{"formula": "layered LiVO2", "xc": "AM05", "lattice constant a [Å]": 2.761, "lattice constant c [Å]": 14.942, "experiment": "a = 2.83, c = 14.87 Å (298 K)"}
{"formula": "perovskite KNiF3", "sg": "Pm-3m, cubic", "xc": "r2SCAN+D4", "elastic constant C33 [GPa]": 168, "elastic constant C44 [GPa]": 38.7, "elastic constant C66 [GPa]": 38.7}
{"formula": "K3SmGa3B12S12I", "sg": "P6322, hexagonal", "xc": "B3LYP", "remark": "4f levels left out", "computed band gap [eV]": 3.82, "experiment": "optical gap 2.35 eV (diffuse reflectance)"}
{"formula": "L21 Ni2MnIn", "xc": "revPBE", "spin moment of Ni [μB]": 0.35, "spin moment of Mn [μB]": 3.62, "experiment": "ordered moment 0.34 μB (for Ni, 15 K, XMCD), ordered moment 3.7 μB (for Mn, 15 K, XMCD)"}
{"formula": "CsGdZnTe3", "sg": "Cmcm", "xc": "r2SCAN+rVV10, corrected for spin-orbit coupling", "energy of formation [eV/atom]": -1.29}
{"formula": "GdScS3", "sg": "Pnma", "xc": "r2SCAN+D4", "remark": "in its own antiferromagnetic order", "net moment [μB/atom]": 0.00}
{"formula": "rock-salt KBr", "sg": "Fm-3m", "xc": "r2SCAN meta-GGA", "electronic permittivity": 2.44, "experiment": "electronic permittivity 2.33 (NaCl structure, square of refractive index)"}
{"formula": "K2Mg(CO3)2", "sg": "R-3m, rhombohedral", "xc": "optB86b-vdW", "isotropic shear modulus [GPa]": 26.1, "isotropic Young's modulus [GPa]": 68.8, "isotropic Poisson's ratio": 0.318, "elastic constant C11 [GPa]": 175, "elastic constant C12 [GPa]": 54.4, "elastic constant C13 [GPa]": 30.6}
{"formula": "Zn3As2 (zinc arsenide)", "sg": "P42/nmc, tetragonal", "xc": "r2SCANh", "volume [Å³/atom]": 20.3, "experiment": "volume 20.33 Å³/atom (diffraction)"}
{"formula": "perovskite BaSnO3", "xc": "r2SCAN+D3", "isotropic shear modulus [GPa]": 105, "isotropic Young's modulus [GPa]": 260, "isotropic Poisson's ratio": 0.234, "elastic constant C11 [GPa]": 302, "elastic constant C12 [GPa]": 92.9, "elastic constant C13 [GPa]": 92.9, "experiment": "shear modulus 99.9 GPa (ceramic, 298 K, 95% dense), Young's modulus 244 GPa (powder, ultrasonic pulse-echo), Poisson's ratio 0.221 (polycrystal, 95% dense, ultrasonic pulse-echo)"}
{"formula": "BaZnP2O7", "sg": "P-1, triclinic", "xc": "revPBE", "energy of formation [eV/atom]": -2.25}
{"formula": "K2O2 (potassium oxide)", "sg": "Cmce, orthorhombic", "xc": "PBE0", "volume [Å³/atom]": 19.0, "experiment": "volume 19.10 Å³/atom (diffraction)"}
{"formula": "KCu4AsS4", "sg": "P21", "xc": "LAK", "lattice constant a [Å]": 6.603, "lattice constant b [Å]": 6.566, "lattice constant c [Å]": 9.766, "cell angle β [degrees]": 103.64}
{"formula": "BaDy2CuO5 (barium dysprosium copper oxide)", "sg": "Pnma, orthorhombic", "xc": "r2SCAN+D3", "volume [Å³/atom]": 13.5, "experiment": "volume 13.73 Å³/atom (diffraction)"}
{"formula": "cubic GeTe", "sg": "Fm-3m, cubic", "xc": "HSE06 hybrid DFT", "energy of formation [eV/atom]": -0.03, "experiment": "GeTe (R3m): formation enthalpy -33.4 kJ/mol (298 K)"}
{"formula": "full-Heusler Fe2VSn", "xc": "revPBE+D3", "lattice constant a [Å]": 5.922, "experiment": "a = 5.959 Å (diffraction)"}
{"formula": "YbFe2O4", "sg": "R-3m", "xc": "DFT (PBE)", "net moment [μB/atom]": 0.07}
{"formula": "zinc-blende BeS", "sg": "F-43m", "case": "on the r2SCAN structure", "xc": "G₀W₀@r2SCAN", "computed least direct gap [eV]": 7.66}
{"formula": "orthorhombic Bi2S3", "xc": "DFT (PBE)", "volume [Å³/atom]": 26.6, "experiment": "volume 25.11 Å³/atom (diffraction)"}
{"formula": "cubic NbC", "xc": "LAK", "isotropic shear modulus [GPa]": 211, "isotropic Young's modulus [GPa]": 513, "isotropic Poisson's ratio": 0.216, "elastic constant C11 [GPa]": 653, "elastic constant C12 [GPa]": 125, "elastic constant C13 [GPa]": 125, "experiment": "shear modulus 200 GPa (cubic, 293 K), Young's modulus 580 GPa, Poisson's ratio 0.22 (experiment of Brown et al. 1966), C11 620 GPa (rock salt, single crystal), C12 200 GPa (rock salt, single crystal)"}
{"formula": "B2 ScIr", "sg": "Pm-3m, cubic", "xc": "DFT-LDA", "volume [Å³/atom]": 15.8, "experiment": "volume 16.48 Å³/atom (diffraction)"}
{"formula": "Zn3P2S8", "sg": "P-4n2", "xc": "vdW-DF3-opt2", "lattice constant a [Å]": 7.731, "lattice constant c [Å]": 9.138, "experiment": "a = 7.823, c = 9.053 Å (diffraction)"}
{"formula": "C14 TiCr2", "xc": "BEEF-vdW", "lattice constant a [Å]": 4.884, "lattice constant c [Å]": 7.843, "experiment": "a = 4.9 Å (hP12)"}
{"formula": "C15 TaV2", "sg": "Fd-3m, cubic", "xc": "r2SCAN meta-GGA", "spin moment of Ta [μB]": 0.00, "spin moment of V [μB]": 0.00}